PBE predicts that h-MgO has a computed direct gap E_g,dir of 3.418 eV. As measured, MgO (Fm-3m) has a band gap of 7.8 eV.

PBEsol gives ordered Ga₀.₅Al₀.₅N (R3m) a computed direct gap E_g,dir of 2.665 eV.

HSE06@PBE gives ordered Cd₀.₂₅Zn₀.₇₅O (Pm) (+1% uniaxial strain along [010]) a computed direct gap E_g,dir of 1.967 eV. Experimentally, Cd0.25Zn0.75O (alloy, P63mc) has a band gap of 2.46 eV (film, near-band-edge luminescence).

r²SCAN+rVV10 predicts that Bi₂O₂Se (I4/mmm) has a computed direct gap E_g,dir of 1.670 eV.

PBE gives Lu2TaNbO8 (P2) (-2.25% uniaxial strain along [100], other dimensions held) a computed direct gap E_g,dir of 3.732 eV.

GW (G0W0 from PBE) predicts that layered hexagonal AlN (started as P63/mmc) has a computed direct gap E_g,dir of 4.576 eV. Experimentally, AlN (F-43m) has a smallest direct gap of 5.93 eV (film, spectroscopic ellipsometry).

mBJ predicts that Be2ZnCd3Se6 (P1) has a computed direct gap E_g,dir of 2.578 eV.

HSE06@PBE predicts that ordered AlSb₀.₅As₀.₅ (P-4m2) has a computed direct gap E_g,dir of 1.449 eV.